DFT-PBEsol run on AgCuS in Cmcm finished: mean atomic volume = 18 Å3/atom [experiment: volume = 18.00 Å³/atom (diffraction)]
DFT-PBEsol run on MgGeO₃ (magnesium metagermanate) in R-3c finished: average electron effective mass = 0.31 m_e
PET-MAD-S 1.6 (machine-learned potential) run on Al₂RhTi in P-6m2 finished: G_H = 54.29 GPa, VRH Young's modulus = 142.2 GPa, single-crystal elastic constant C11 = 166.0 GPa, single-crystal elastic constant C12 = 82.86 GPa, single-crystal elastic constant C13 = 104.0 GPa, single-crystal elastic constant C33 = 233.8 GPa
MACE-MPA-0 (machine-learned potential) run on Ag₇Li in Fm-3m finished: G_H = 24.98 GPa, VRH Young's modulus = 67.27 GPa, single-crystal elastic constant C11 = 89.39 GPa, single-crystal elastic constant C12 = 64.98 GPa, single-crystal elastic constant C44 = 40.18 GPa, isotropic Poisson ratio (VRH) = 0.347
DFT-r2SCAN run on tetragonal zirconium dihydride, -1.2% [100] uniaxial strain finished: density of electronic states g(E) within roughly 0.2 eV on either side of the Fermi level = 0.213 states/eV per atom, ⟨v_F⟩ = 4.309 10⁵ m/s, directionally averaged bare plasma frequency = 3.713 eV, bulk resistivity × MFP, directional mean = 18.96 10⁻¹⁶ Ω m², strain energy per atom = 0.612 meV per atom, uniaxial stress (tension positive) = -1.865 GPa
PBE+D3(BJ) run on berndtite (tin disulfide) in P-3m1 finished: average electron effective mass = 0.38 m_e
DFT-PBE run on AuCu3-type In₃Sc, constrained to the YIn₃ lattice finished: lowest zone-center optical phonon frequency (negative if imaginary) = 73.58 1/cm
PET-OMat-S (machine-learned potential) run on N₄NbTi₃ in P4/mmm finished: lowest zone-center optical phonon frequency (negative if imaginary) = 122.5 1/cm
DFT-PBEsol run on rock-salt SrSe in Fm-3m (remark: without LO-TO splitting) finished: maximum zone-center phonon frequency (no LO-TO splitting) = 137 1/cm [experiment: zone-centre TO phonon = 141 cm⁻¹]
MEAM (force field) run on rock-salt titanium nitride, at 3 gigapascals finished: mean atomic volume = 9 Å3/atom [experiment: TiN (Fm-3m) at ambient pressure: volume = 9.51 Å³/atom (diffraction)]
DFT (LDA) run on niccolite (nickel arsenide) (remark: doubtful) finished: ⟨v_F⟩ = 5.533 10⁵ m/s
DFT (LDA) run on AgNO₃ (silver nitrate) in R-3c finished: mean atomic volume = 12 Å3/atom [experiment: AgNO3 (Pbca): volume = 12.97 Å³/atom (diffraction)]